Crystal  Space group  Method  Cell volume per atom [A^3/atom]  experiment
tetragonal zirconium oxysulfide  -  DFT (PBEsol)  13.4  ZrOS (P213): volume 15.40 Å³/atom (diffraction)
TaTiGe₂Si₂  C2/m  MACE-MPA-0 (machine-learned potential)  15.4  -